Calculated properties

| Compound | Space group | Case | Functional | Remark | Result | experimental value |
|---|---|---|---|---|---|---|
| WS2 (tungsten disulfide) | P63/mmc | uniaxial strain ε = -2.4% along [11-20] | PBE+D3(BJ) | - | mh* (harmonic average over directions) 0.666 m0; E(ε) − E(0) 8.332 meV atom⁻¹; uniaxial tensile stress (negative in compression) -6.407 GPa | WS2 (single layer, P63/mmc): hole mass = 0.4 m_e (monolayer, film, 110 K, ARPES) |
| WMoO6 | P4cc | under biaxial strain of -2.25% in the (001) plane | mBJ | - | mh* (harmonic average over directions) 1.195 m0 | - |
| monoclinic AlNbO4 | C2/m | - | LDA | - | mh* (harmonic average over directions) 2.683 m0 | - |
| CdZn3S2Se2 | P3m1 | - | vdW-DF2 | - | mh* (harmonic average over directions) 0.250 m0 | - |
| W4S5Se3 | P3m1 | under biaxial strain of -1% in the (0001) plane | GFN1-xTB (tight binding) | - | mh* (harmonic average over directions) 0.783 m0; E(ε) − E(0) 2.538 meV atom⁻¹; mean in-plane normal stress in the tension-positive convention -2.331 GPa | - |
| CsSrBr3 (cesium strontium bromide) | Pnma | - | PBE | doubtful | mh* (harmonic average over directions) 4.667 m0 | - |
| Na2PNO6 | Pm | - | PBEsol | doubtful | mh* (harmonic average over directions) 7.095 m0 | - |
| GaScO3 | R-3c | - | PBE | - | mh* (harmonic average over directions) 0.950 m0; Voigt–Reuss–Hill shear modulus 68.36 GPa; E_Hill 176.9 GPa; elastic constant C11 291.1 GPa; elastic constant C12 139.9 GPa | - |